DFT results

Task: estimate the DFT-LDA result for tetragonal BaO₂ (+1.5% uniaxial strain along [110], other dimensions held).
Answer: computed band gap 1.97 eV

Q: What does LDA (VWN) give for ZrTaNb (#107)?
A: The computed band gap is 0.00 eV.

Task: estimate the HSE06 hybrid DFT result for Pb₅SnTe₆ (#12) (+1.5% biaxial strain in the (100) plane).
Answer: computed band gap 0.83 eV

Q: What does DFT-LDA give for Cd₂HgSTe₂ (#8)?
A: The computed band gap is 0.00 eV.

Task: estimate the HISS result for ScZrW₄ (#216).
Answer: computed band gap 0.00 eV

Q: What does evGW0@r2SCAN give for CdPb₂S₃ (#71) (+1.6% biaxial strain in the (001) plane)?
A: The computed band gap is 1.26 eV.

Task: estimate the DD-r2SCANH result for ordered SrS₀.₅Se₀.₅ (#160).
Answer: computed band gap 3.94 eV

Q: What does GAM give for Ti6Nb2PdPt3 (I4mm)?
A: The computed band gap is 0.00 eV.

Task: estimate the DFT-LDA result for VWAgPt (#47).
Answer: computed band gap 0.00 eV

Q: What does BEEF-vdW give for Pt₅Au (#123)?
A: The computed band gap is 0.00 eV.

Q: What does r2SCAN+SOC give for Al₅InSbAs₅ (#8)?
A: The computed band gap is 0.30 eV.

Q: What does HSE06 hybrid DFT give for Sr10MgCd (I4/mmm) (on the lattice of Ca10MgCd)?
A: The computed band gap is 0.00 eV.

Q: What does N12-SX give for stannite Ag₂ZnSnS₄?
A: The computed band gap is 1.42 eV.

Q: What does DFT (PBEsol) give for wurtzite BeO (at 4 GPa)?
A: The computed band gap is 7.66 eV.
In the lab, BeO (P63mc) at ambient pressure shows a band gap of 10.6 eV.

Task: estimate the DD-RSH-CAM result for SrZnGeS₄ (#82).
Answer: computed band gap 4.04 eV
In experiments on SrZnGeS4 (orthorhombic, Fdd2), the band gap is 3.63 eV.

Task: estimate the r2SCAN meta-GGA result for LiH₂N (#8).
Answer: computed band gap 3.33 eV

Q: What does AM05 give for CsK₂Tl₃I₆ (#8)?
A: The computed band gap is 2.88 eV.

Q: What does TASK give for zincite (ZnO) (+5.4% shear strain between [1-100] and [11-20])?
A: The computed band gap is 2.05 eV.
Experimentally, unstrained ZnO (P63mc) has a band gap of 3.37 eV (powder, 10 K, photoluminescence).

Q: What does HSE06 hybrid DFT give for Ca₃Cu₂Zn₂P₄ (#164) (-4.5% uniaxial strain along [0001])?
A: The computed band gap is 0.80 eV.

Task: estimate the EV93 result for Ca₃As₂P (#189) (-1.5% uniaxial strain along [0001]).
Answer: computed band gap 0.21 eV

Q: What does HSE06 hybrid DFT give for BaSrAl₄S₄Se₄ (#21) (at 4 GPa)?
A: The computed band gap is 4.29 eV.

Task: estimate the AM05 result for Li3YAs2 (C2/m) (remark: doubtful: the gap is so narrow that the bands may be crossed or inverted).
Answer: computed band gap 0.06 eV

Q: What does HSE06 hybrid DFT give for ordered AlAs₀.₂Sb₀.₈ (#160) (at 1 GPa)?
A: The computed band gap is 1.11 eV.

Q: What does HSE06 hybrid DFT give for ordered Ba₀.₇₅Sr₀.₂₅O₂ (#44)?
A: The computed band gap is 4.14 eV.

Task: estimate the HSE06+D3(BJ) result for CuAlCOCl₄ (#2) (remark: doubtful: the cell may not be fully relaxed).
Answer: computed band gap 5.52 eV

Task: estimate the r2SCAN meta-GGA result for 2H-Si₀.₅Ge₀.₅ (-1.2% biaxial strain in the (0001) plane).
Answer: computed band gap 0.62 eV
When Si0.5Ge0.5 (alloy, amorphous) is measured, the optical gap is 1.43 eV (film, hydrogenated a-Si,Ge:H, about 50 at.% Ge, magnetron sputtered, Tauc plot).

Task: estimate the WC result for HfCu₂In (#225).
Answer: computed band gap 0.00 eV

Task: estimate the r2SCAN meta-GGA result for Ac₄N₂TeSeI₂ (#8).
Answer: computed band gap 1.28 eV

Task: estimate the vdW-DF-C09 result for ZnAl₂SeTe₃ (#1) (-1.5% uniaxial strain along [001]).
Answer: computed band gap 1.69 eV

Task: estimate the DD-r2SCANH result for GaPOS3 (P1) (-1.2% uniaxial strain along [001]).
Answer: computed band gap 4.91 eV

Task: estimate the r2SCAN meta-GGA result for RbTlSiSe₃ (#1).
Answer: computed band gap 2.20 eV

Q: What does r2SCAN meta-GGA give for W₂Al₂S₅O₃ (#44) (remark: doubtful: the gap is so narrow that the bands may be crossed or inverted)?
A: The computed band gap is 0.02 eV.